Br3HgLi (No. 12), (001)-plane biaxial strain: +1%; sX-LDA; calculated bandgap 2.72 eV
AgBaGa3 (No. 107); hybrid DFT (HSE06); calculated bandgap 0.00 eV
As3BGaIn (No. 44); DFT (r2SCAN); calculated bandgap 0.29 eV
Au2NiZn (No. 99); hybrid DFT (HSE06); calculated bandgap 0.00 eV
B4W (No. 194); hybrid DFT (HSE06); calculated bandgap 0.00 eV
HfZr5N6 (P-6m2); hybrid DFT (HSE06); calculated bandgap 0.00 eV
Cr3Si-type PtTi3, (111)-plane biaxial strain: -2%; HSEsol+SOC; calculated bandgap 0.00 eV; vs observed: unstrained PtTi3 (A15, Pm-3n): band gap 0 eV (a metal, no gap)
Al3Bi2GaSb2 (No. 42), ε_[010] = -2%, uniaxial; hybrid DFT (HSE06); calculated bandgap 0.71 eV
ILaNa2O6 (No. 148), (11-20)-plane biaxial strain: +1%; hybrid DFT (HSE06); calculated bandgap 4.29 eV
Cs2KMoBrF5 (I4mm), +1.5% biaxial strain in the (001) plane; hybrid DFT (HSE06); calculated bandgap 3.72 eV
NTi (No. 187), in the MoN lattice; hybrid DFT (HSE06); calculated bandgap 0.00 eV; vs observed: unstrained NTi (rock-salt (B1), Fm-3m): band gap 0 eV (a metal, no gap)
BaHgSe2 (No. 38), ε_[100] = -1%, uniaxial; DFT (PBEsol); calculated bandgap 1.25 eV; vs observed: unstrained BaHgSe2 (Pmc21): band gap 1.56 eV (optical diffuse reflectance spectroscopy)
AlAsPTl (No. 8), in the InAlPAs lattice; HISS+SOC; calculated bandgap 1.35 eV
F6MoV (No. 148); hybrid DFT (HSE06); calculated bandgap 2.50 eV
F6HgLi2Mg (No. 146), ε_[0001] = +2%, uniaxial; M06-2X; calculated bandgap 8.57 eV
CoIn2 (P4/mmm); r2SCAN+rVV10; calculated bandgap 0.00 eV
S2SeTeTi2 (No. 156); HSE06+D3(BJ); calculated bandgap 0.00 eV
Mg2YAg (F-43m); HSEsol; calculated bandgap 0.00 eV
CdSeTeZn (No. 156), (0001)-plane biaxial strain: -4.5%; B3LYP; calculated bandgap 1.05 eV
Ba3HfTiSnO9 (P3m1); DFT (r2SCAN); calculated bandgap 3.40 eV
Al2InN4Sc (No. 8); DFT (PBEsol); calculated bandgap 2.15 eV
HfNiS4Zr (No. 8); hybrid DFT (HSE06); calculated bandgap 0.87 eV
PbSi2Ge3 (P3m1), on the lattice of SnSi2Ge3; HISS+SOC; calculated bandgap 0.00 eV
CuFSbSr (No. 129); hybrid DFT (HSE06); calculated bandgap 0.00 eV